Calculated properties

Within GGA-PBE, 2H-GaAgO2 [P63/mmc] (remark: without LO-TO splitting) is found to have a top optical phonon of 651 cm⁻¹. Measurements on GaAgO2 (3-layer polytype, R-3m) find a highest zone-centre phonon of 674 cm⁻¹ (powder, Raman).

Pt5NiGe2Si [Pm] was studied in MACE-MPA-0 (machine-learned potential) (remark: without LO-TO splitting), where its top optical phonon equals 373 cm⁻¹.

Within PBE+D3(BJ), CdI2-type HfS$_{2}$ (+1% strain applied along the [11$\bar{2}$0] axis) (remark: without LO-TO splitting) is found to have a top optical phonon of 331 cm⁻¹. Measurements on unstrained HfS2 (1T, P-3m1) find a highest zone-centre phonon of 337.4 cm⁻¹ (single crystal, 300 K, Raman scattering).

tetragonal Sn$_{4}$C$_{3}$Ge [P$\bar{4}$m2] was studied in GGA-PBEsol (remark: without LO-TO splitting), where its top optical phonon equals 564 cm⁻¹.

tetragonal ThRu$_{2}$Ge$_{2}$ [I4/mmm] was studied in PET-OMat-S (machine-learned potential) (remark: without LO-TO splitting), where its top optical phonon equals 279 cm⁻¹.

tetragonal LiMgSb [P4/nmm] was studied in GGA-PBEsol (remark: without LO-TO splitting), where its top optical phonon equals 360 cm⁻¹.

Cu2InGaO4 [P-3m1] was studied in GGA-PBEsol (remark: without LO-TO splitting), where its top optical phonon equals 724 cm⁻¹.

An ultrathin sheet of MoSeTe (+4.8% equibiaxial in-plane strain) was studied in GGA-PBEsol (remark: without LO-TO splitting), where its top optical phonon equals 311 cm⁻¹.